Computed values

Ga2Ag2SeS3 (No. 1), +1.2% biaxial strain in the (001) plane by DFT (PBEsol) → volume per atom 22.0 Å³/atom
calcite-type MgCO3 by vdW-DF-cx+U → volume per atom 9.3 Å³/atom; vs lab value: volume = 9.29 Å³/atom (diffraction)
InTe (No. 194) by DFT-LDA → volume per atom 33.6 Å³/atom; vs lab value: InTe (Fm-3m): volume = 29.22 Å³/atom (diffraction)
MnS (No. 225) by SevenNet-0 (machine-learned potential) → volume per atom 16.8 Å³/atom; vs lab value: MnS (F-43m): volume = 21.95 Å³/atom (diffraction)
NiCoW4 (No. 166), at 9 GPa by PET-OMat-S (machine-learned potential) → volume per atom 15.4 Å³/atom
HfCaO2F2 (No. 160), -1.6% uniaxial strain along [11-20] by DFT-LDA → volume per atom 11.6 Å³/atom
GaAlO3 (Cm) by PET-MAD-S 1.6 (machine-learned potential) → volume per atom 9.9 Å³/atom
InAgLi2 (No. 216) by RPBE+SOC → volume per atom 18.7 Å³/atom; vs lab value: volume = 17.74 Å³/atom (diffraction)